With r2SCAN+D3(BJ), we obtain for Hf₂SnS₆ (P-1, #2) a lattice parameter along the a axis of 3.626 angstrom, a b-axis length of 5.910 angstrom, a c lattice constant of 9.667 angstrom, a mass density of 5.452 g cm⁻³, an average nearest-neighbor distance of 2.520 angstrom and an average bond length from Sn to its 6 closest atoms of 2.568 angstrom.
Calculations on Si incorporated on the In sublattice (Si(In)) (next to 4 Sb) in In₂AlAsSb₂ (P3m1, #156) (5.56% Si substitution) with DFT-PBEsol yield a near-Fermi-level density of states (DOS, window half-width ≈ 0.4 eV) of 0.085 states/eV per atom.
With DFT-PBEsol, we obtain for the (11-20) surface of Al2PAs (P3m1) (15.7 Å film) an average nearest-neighbor distance of 2.375 angstrom, a slab thickness d between the centres of the outermost atoms of 14.42 angstrom and a shortest nearest-neighbor distance of 2.305 angstrom.
With rev-vdW-DF2, we obtain for Sn2AsBr (Pmn21) (remark: doubtful: the gap is so narrow that the bands may be inverted) a m_e* of 0.20 m0.
Calculations on Se substituting for Te (site 1 of 3) in WMoSTe3 (P3m1) (1 in 12) with rev-vdW-DF2 yield a lattice parameter along the a axis of 3.421 angstrom, a c lattice constant of 13.65 angstrom, an average bond length at the dopant site (3 nearest neighbors) of 2.541 angstrom and a lattice volume change on a per-atom basis of -0.974 %.
With DFT (r2SCAN), we obtain for ordered Sc₀.₇₅In₀.₂₅N (I4/mmm, #139) a lattice parameter along the a axis of 4.547 angstrom and a c lattice constant of 9.123 angstrom.
With DFT-PBEsol, we obtain for Mg3ZnSi4N8 (P1) a lattice parameter along the a axis of 5.004 angstrom, a b-axis length of 5.266 angstrom and a c lattice constant of 6.408 angstrom.
Calculations on chromium(II) fluoride (P2₁/c, #14) (ε_biaxial = -1.2%, strain plane (100)) with vdW-DF yield a largest atomic spin magnetic moment of 3.752 Bohr magnetons. In the lab, CrF2 (P21/c) shows an ordered moment of 3.6 μB (for Cr, give or take 0.2, at 1.9 K, by neutron diffraction, on a powder).
Calculations on neutral O at an interstitial site (Oᵢ) in ordered Zr₀.₅Ti₀.₅N (R-3m, #166) (28 atoms/cell) with DFT-PBEsol yield a largest atomic shift in the host crystal of 0.282 angstrom.
Calculations on InGaAl₄B₂P₈ (Pm, #6) with GFN1-xTB (tight binding) yield a polycrystalline P-wave velocity of 6.719 km/s, an isotropic aggregate V_S of 3.623 km/s and a θ_D from elastic constants of 446.7 K.
With PET-OMat-S (machine-learned potential), we obtain for a neutral Ti vacancy defect (v(Ti)) (site 3 of 3) in NbTi₃Si₄ (Pmmm, #47) (biaxial ε_∥ = -1.2%, (001) plane in the ordered lattice's basis, cell size 32 atoms, μ_i at pure-element values) a defect formation enthalpy ΔH_f of 1.5 eV.
Calculations on a neutral Zr vacancy defect (v(Zr)) in rock-salt zirconium nitride (32-atom supercell, Zr-rich conditions) with DFT-PBE yield a defect formation enthalpy ΔH_f of 3.0 eV.
Calculations on a 2D sheet of GeBiSbTe₄ (R3m, #160) (2 ML) with rev-vdW-DF2 (remark: doubtful) yield an electron affinity (EA) of 4.3 eV.
Calculations on LaScNb2O8 (I-4) with MACE-MPA-0 (machine-learned potential) yield an atomic volume of 13 Å^3/atom.
Calculations on Fe₂GeS₂Se (Pc, #7) with MACE-MPA-0 (machine-learned potential) (remark: without LO-TO splitting) yield a highest Γ-point phonon frequency of 353 cm-1.
With DFT-PBE, we obtain for S incorporated on the B sublattice (S(B)) (site 1 of 2) in FeNiB₂ (Pmc2₁, #26) (6.25% S substitution) a near-Fermi-level density of states (DOS, window half-width ≈ 0.4 eV) of 0.541 states/eV per atom, a spin polarization ratio near the Fermi energy of 0.04 %, a net magnetic moment of the simulation cell (spin only) of 0.884 Bohr magnetons and a largest atomic spin magnetic moment of 0.542 Bohr magnetons.
Calculations on Ge₃C₅ (P-43m, #215) with DFT-PBEsol (remark: doubtful: it includes the strain energy of another functional's geometry) yield a ΔE_mix vs. Fd-3m C and Fd-3m Ge of 754.8 meV atom⁻¹.
Calculations on 2H-silicon carbide (10-10) (P6₃mc, #186) (16.1 Å thick hydrogen-passivated film) with HSE06@PBE yield an electron affinity (EA) of 2.0 eV.
With SevenNet-0 (machine-learned potential), we obtain for ordered Mg₀.₂Zn₀.₈O (Imm2, #44) a bulk elastic modulus of 126 GPa.
Calculations on marcasite iron ditelluride (010) (18.8 Å thick) with DFT (r2SCAN) (remark: doubtful) yield a workfunction of 4.9 eV.
Calculations on a neutral S-on-Se antisite in Sn2SSe (Pmn21) (32-atom cell) with HSEsol yield a calculated widest band gap in the vicinity of the Fermi level of 1.194 eV and a calculated gap between the highest occupied and lowest unoccupied levels of 1.194 eV.
Calculations on the (010) surface of Hg2ZnTe3 (Imm2) (13.7 Å film) with revPBE+D3(BJ) yield a calculated smallest valence-to-conduction band gap at the same k-point of 0.648 eV.
With MACE-MPA-0 (machine-learned potential), we obtain for ordered Al₀.₂₅In₀.₇₅ (Pm-3m, #221) a formation energy of 0.1 eV per atom.
Calculations on a 2D sheet of 2H-molybdenum ditelluride (3 ML) with rev-vdW-DF2 yield an average nearest-neighbor distance of 2.732 angstrom, a distance between the outermost atomic planes of 17.79 angstrom and an average layer spacing d_avg of 7.085 angstrom.
With DFT (LDA), we obtain for the (110) surface of zinc-blende BP (F-43m) (9.6 Å film) a calculated smallest valence-to-conduction band gap at the same k-point of 1.415 eV. In experiments on BP (F-43m), the smallest direct gap is 4.25 eV (film, photo- and electroreflectance).
With revPBE, we obtain for NaBiO₂ (C2/c, #15) an atomic volume of 16 Å^3/atom. Measurements on it find a volume of 15.60 Å³/atom (diffraction).
Calculations on a neutral Cu vacancy defect (v(Cu)) in cuprous oxide (P4₂/nnm, #134) (24-atom simulation cell, +0.8% equibiaxial strain parallel to (001)) with DFT-PBEsol yield a mean outward displacement of first-shell atoms from the defect site of -0.147 angstrom and a largest atomic shift in the host crystal of 0.148 angstrom.
Calculations on a sheet of Ge2TeSe (Pmc21) (4 layers) with DFT (LDA) (remark: doubtful) yield an ionization energy of 4.2 eV.
With DFT-PBEsol, we obtain for zinc-blende cadmium selenide (110) (F-43m, #216) (12.9 Å thick) a calculated smallest valence-to-conduction band gap at the same k-point of 1.116 eV. As measured, bulk CdSe (sphalerite, F-43m) has a band gap of 1.7 eV (300 K, direct).
With DFT-PBE, we obtain for As incorporated on the Ge sublattice (As(Ge)) in GeSi₅ (P2/m, #10) (1/4 substitution) a lattice parameter along the a axis of 6.762 angstrom, a b-axis length of 3.906 angstrom, a c lattice constant of 9.516 angstrom, an average bond length at the dopant site (4 nearest neighbors) of 2.458 angstrom and a lattice volume change on a per-atom basis of -0.320 %.
Calculations on cesium hexafluoroarsenate (11-20) (R-3, #148) (11.1 Å thick) with MS2 (remark: doubtful: it includes the strain energy of another functional's geometry) yield a surface energy γ of 0.1 J/m^2.
Calculations on ordered CdSe₀.₆Te₀.₄ (Imm2, #44) with PBEsol+D3(BJ) yield a calculated band gap of 0.3 eV. As measured, CdSe0.6Te0.4 (hexagonal, P63mc) has a band gap of 1.55 eV (film, optical absorption).